Calculated properties

HSEsol predicts that Ag4Zn7In4SnTe16 (P1) (no spin) has a volume of 31 Å³/atom. As measured, PtSe2 (P-3m1) has a volume of 20.18 Å³/atom (diffraction). optB86b-vdW predicts that 1T-PtSe2 (#164) has a volume of 21 Å³/atom. r2SCAN predicts that CoSm2C (#71) has a volume of 22 Å³/atom. r2SCAN+rVV10 gives SnPbS3 (#62) a volume of 24 Å³/atom. r2SCAN predicts that ScZr2NbC4 (R-3m) has a volume of 12 Å³/atom. r2SCAN predicts that IrNiBa2 (#160) has a volume of 34 Å³/atom. r2SCAN+rVV10 gives Gd2In3Sn3 (Pmmm) a volume of 25 Å³/atom. r2SCAN predicts that CuGeAsTe (#160) has a volume of 25 Å³/atom. r2SCAN+rVV10 predicts that Bi4Hg3Sb2 (#2) has a volume of 31 Å³/atom. r2SCAN+rVV10 gives Ho10SbTe11 (#2) (without spin polarization) a volume of 30 Å³/atom. r2SCAN+rVV10 gives Sc2Ba3O6 (#139) a volume of 17 Å³/atom. HSE06+D3 gives Ga2Cu2Te3Se (#5) a volume of 25 Å³/atom.